PET-MAD-S 1.6 (machine-learned potential) gives SiGeC6 in P-4m2 (2 + 2 superlattice) a cell volume per atom of 8.3 A^3/atom.
PBEsol gives In₂AlGaN₄ in #6 (m/n superlattice, m = 2, n = 2) a cell volume per atom of 13.1 A^3/atom.
GFN1-xTB (tight binding) gives Ga₂Al₂As₃Sb in #5 a cell volume per atom of 23.9 A^3/atom.
PBEsol predicts that HfZr₃C₂N₂ in #25 (m/n superlattice, m = 2, n = 2) has a cell volume per atom of 12.2 A^3/atom.
PET-MAD-S 1.6 (machine-learned potential) gives In₄Al₂PNSb₄ in #115 (m/n superlattice, m = 2, n = 2) a cell volume per atom of 27.6 A^3/atom.
PBE gives NaLiAl₂S₄ in #156 (m/n superlattice, m = 2, n = 2) a cell volume per atom of 22.0 A^3/atom.
PET-OMAD-S (machine-learned potential) predicts that MoGeSi in #107 has a cell volume per atom of 14.0 A^3/atom.
GFN1-xTB (tight binding) predicts that GeSi₂C₃ in #186 has a cell volume per atom of 11.6 A^3/atom.
PET-OMAD-S (machine-learned potential) predicts that ZrVRe in #74 has a cell volume per atom of 16.6 A^3/atom.
PBE gives MgCdZn₂S₃Te in #25 (m/n superlattice, m = 2, n = 2) a cell volume per atom of 24.6 A^3/atom.
SevenNet-l3i5 (machine-learned potential) predicts that CoCuGaAs in #31 (remark: doubtful: it relaxed to a cell whose proportions differ from the given one's by over 8%) has a cell volume per atom of 14.1 A^3/atom.
r²SCAN gives TaWMo₂As₂P₂ in #25 (m/n superlattice, m = 2, n = 2) a cell volume per atom of 15.6 A^3/atom.
PBEsol gives zinc-blende GaP in F-43m a cell volume per atom of 20.6 A^3/atom. Experiment gives GaP (F-43m) a volume of 20.24 Å³/atom (diffraction).
MACE-MPA-0 (machine-learned potential) predicts that NbVO4 in Cmmm (1 + 1 superlattice) has a cell volume per atom of 11.6 A^3/atom.
PBE predicts that PdNiTe₂Se₂ in #10 (m/n superlattice, m = 1, n = 1) has a cell volume per atom of 22.7 A^3/atom.
PET-OMat-S (machine-learned potential) gives AlGaP2 in P3m1 (1 + 1 superlattice) a cell volume per atom of 20.9 A^3/atom.